| crystal | space group | system | method | remark | result | expt. |
|---|---|---|---|---|---|---|
| anatase (titanium(IV) oxide) | - | +1% uniaxial strain along [001] | revPBE | - | mean atomic volume 11.9 Å³/atom | unstrained TiO2 (I41/amd): volume = 11.37 Å³/atom (298 K, diffraction) |
| SiGe₅N₈ | #6 | - | GGA-PBE | - | electron effective mass 0.27 m_0 | - |
| Sc₃Al₂GaN₆ | #12 | - | MACE-MPA-0 (machine-learned potential) | - | formation energy from the elements -1.26 eV per atom | - |
| In₃AlO₆ | #155 | R3 order with 38% unlike pairs | GGA-PBEsol | - | electron effective mass 0.20 m_0 | - |
| ST12 carbon | - | - | MACE-MPA-0 (machine-learned potential) | - | v_t (polycrystal) 11.07 km/s; elastic-constant Debye temperature T_D 2048 K | C (cubic, Fd-3m): transverse speed of sound = 12.31 km/s (298 K, quasi-isotropic); C (diamond, 3-layer polytype, Fd-3m): Debye temperature = 1860 K (calorimetric, fitted where Cm = half of 3R) |
| K3Bi | Fm-3m | at 2 GPa | GGA-PBE | - | mean atomic volume 36.5 Å³/atom | K3Bi (P63/mmc) at ambient pressure: volume = 45.17 Å³/atom (diffraction) |
| BiSbTe₃ | - | 2D form, +1% biaxial strain in its plane | HSE06@PBE | - | calculated smallest direct gap 1.436 eV | - |
| Ba2SrTi3O9 | Cmmm | - | rigid-ion Morse (force field) | - | Voigt–Reuss–Hill shear modulus 89.33 GPa; E_Hill 226.9 GPa; Poisson's ratio (Voigt–Reuss–Hill average) 0.270; polycrystalline longitudinal elastic wave velocity v_l 7.040 km/s; v_t (polycrystal) 3.952 km/s; elastic-constant Debye temperature T_D 563.0 K | - |
| Pb3P2As4Cl4 | P3m1 | at 2 GPa | rSCAN | doubtful | average DOS within approximately ±0.4 eV of the Fermi level 0.152 states/eV per atom | - |
| AlB3N4 | Pm | -1% uniaxial strain along [100] | GLLB-SC | - | calculated band gap 5.07 eV | - |
| AuGaCl4 | Cmmm | - | PBE+D3(BJ) | - | formation energy from the elements -0.67 eV per atom | - |
| Nb₈Ni₂SnSi | #89 | - | GGA-PBE | - | average DOS within approximately ±0.4 eV of the Fermi level 0.862 states/eV per atom | - |
| InCuTa₂O₆ | #155 | - | MACE-MPA-0 (machine-learned potential) | - | mean atomic volume 12.6 Å³/atom | - |
| tetragonal titanium(II) hydride | - | - | vdW-DF2 | - | average DOS within approximately ±0.2 eV of the Fermi level 0.569 states/eV per atom; avg. Fermi velocity v_F 1.883 10⁵ m/s | - |
| MnFeCo₃Ni₃ | #115 | - | GGA-PBE | - | mean atomic volume 11.2 Å³/atom | - |
| Sn2GeSi7 | Imm2 | +1.5% shear strain between [001] and [100] | r²SCAN | - | energy difference ΔE with respect to the unstrained lattice 1.011 meV/atom; σ_shear 0.943 GPa | - |